First-principles data

In2GeO2 (space group Cmcm) / r²SCAN / volume 19.4 Å³ per atom
Mn1 N2 Re1 (space group No. 160) / r²SCAN / volume 10.7 Å³ per atom
As6 Re3 Si1 (space group No. 139) / r2SCAN+rVV10 / volume 16.5 Å³ per atom
germanium nitride (space group No. 31) / r²SCAN / volume 12.2 Å³ per atom
As10 Mn19 Pb4 (space group No. 164) / r²SCAN / volume 19.3 Å³ per atom
Cr1 I1 S1 (space group No. 59) / r2SCAN+rVV10 / volume 25.6 Å³ per atom
Co2 Ni1 O6 Sn1 (space group No. 12) / r2SCAN+U+rVV10 / volume 10.4 Å³ per atom
iron(II) bromide (space group No. 58) / r2SCAN+U+rVV10 / volume 24.6 Å³ per atom [experiment: FeBr2 (P-3m1): volume 25.63 Å³/atom (293 K, diffraction)]
Co5 Rh4 Zr1 (space group No. 83) / r²SCAN / volume 13.3 Å³ per atom
chalcopyrite copper aluminum diselenide (space group No. 122) / r2SCAN+rVV10 / volume 21.4 Å³ per atom [experiment: volume 21.54 Å³/atom (diffraction)]
Cu1 Hf1 Mo1 S4 (space group No. 74) / r²SCAN / volume 19.1 Å³ per atom
calcium selenide (space group No. 194) / r²SCAN / volume 26.5 Å³ per atom
HfAsN3 (space group Pmn21) / r²SCAN / volume 13.5 Å³ per atom
C3 Sr1 (space group No. 6) / r2SCAN+rVV10 / volume 15.6 Å³ per atom
Ge2 Se7 W1 (space group No. 12) / r2SCAN+rVV10 / volume 24.3 Å³ per atom
Rh3 Si1 Ta1 (space group No. 12) / r²SCAN / volume 14.0 Å³ per atom
Mg1 O5 Sb1 Sc1 (space group No. 9) / r2SCAN+rVV10 / volume 11.6 Å³ per atom
Al4 B10 Fe1 Mn9 Zn1 (space group No. 38) / r²SCAN / volume 9.6 Å³ per atom
Co2 In3 Pd11 S2 (space group No. 139) / r²SCAN / volume 15.3 Å³ per atom
GeTa2O7 (space group C2/c) / r2SCAN+rVV10 / volume 10.9 Å³ per atom
Ir1 Sb1 Te4 (space group No. 194) / r2SCAN+rVV10 / volume 30.6 Å³ per atom
O7 Sb1 Ta2 (space group No. 9) / r2SCAN+rVV10 / volume 12.2 Å³ per atom
MgSn3As2Br2 (space group R-3m) / r2SCAN+rVV10 / volume 29.8 Å³ per atom
Ni1 Si2 Tc1 (space group No. 11) / r²SCAN / volume 13.1 Å³ per atom
Al1 As2 Cu3 (space group No. 156) / r2SCAN+rVV10 / volume 16.7 Å³ per atom
Al2 Ca1 Mn1 O6 (space group No. 14) / r2SCAN+U / volume 9.8 Å³ per atom
P3 Ru2 Ti1 (space group No. 62) / r2SCAN+rVV10 / volume 14.3 Å³ per atom
Si1 Y8 (space group No. 57) / r²SCAN / volume 31.8 Å³ per atom
boron bismuthide (space group No. 164) / r2SCAN+rVV10 / volume 21.9 Å³ per atom
Co5 Ge3 Ni1 (space group No. 62) / r²SCAN / volume 11.4 Å³ per atom
AlTaWO7 (space group Cc) / r2SCAN+rVV10 / volume 10.9 Å³ per atom
CaCdSnGeTe4 (space group Pmmm) / r2SCAN+rVV10 / volume 29.5 Å³ per atom